Formula & Space group & System & Theory & Calculated bandgap energy [eV] & measured \\
\hline
Cs2WO4 & I-42m & - & DFT-HSE06 & 5.6 & - \\
trigonal GaB2NAs2 & P3m1, No. 156 & - & r2SCAN0 & 1.6 & - \\
hexagonal Ti2Ge & P63/mmc, No. 194 & cell parameters taken from Ti2Sn & r2SCAN+SOC & 0.0 & - \\
monoclinic ZnH4O2Br2 & C2/m, No. 12 & - & DSH & 6.5 & - \\
rhombohedral SnHgF6 & R-3, No. 148 & cell parameters taken from HgPbF6 & DFT-HSE06 & 4.4 & - \\
Nb2Ge & P4/nmm & - & rev-vdW-DF2 & 0.0 & Nb2Ge (phase not stated): band gap = 0 eV (a metal, no gap) \\
Cs3AuBr2 & Immm & - & HISS+SOC & 3.8 & - \\
chalcopyrite silver aluminum sulfide & I-42d, No. 122 & at 1.5 GPa & DFT-HSE06 & 2.9 & AgAlS2 (I-42d) at ambient pressure: band gap = 3.13 eV (single crystal, room-temperature gap) \\
cubic Au4ZrMg3 & Im-3m, No. 229 & cell parameters taken from Mg3ZrIr4 & DFT-HSE06 & 0.0 & - \\
orthorhombic PbPtAl2Sr & Fmm2, No. 42 & - & DFT-PBEsol & 0.0 & - \\
tetragonal PbMoY & P4/nmm, No. 129 & - & r2SCAN+rVV10 & 0.0 & - \\
trigonal AlGaIn2P4 & P3m1, No. 156 & at 4 GPa & DFT-PBEsol & 0.8 & Al0.25Ga0.25In0.5P (alloy, F-43m) at ambient pressure: band gap = 2.25 eV (disordered alloy, at direct-indirect crossover composition) \\
TiSiC2 & R3m & at 1.5 GPa & DFT-HSE06 & 2.1 & - \\
tetragonal Co2LuGe2 & I4/mmm, No. 139 & [001] axis strained uniaxially by +1.5% & MS-B86bl & 0.0 & - \\
Ba2Ga3Si & P6/mmm & - & HISS & 0.0 & - \\
tetragonal SnTi2 & I4/mmm, No. 139 & +2.4% shear deformation between [001] and [100] & DFT-PBEsol & 0.0 & - \\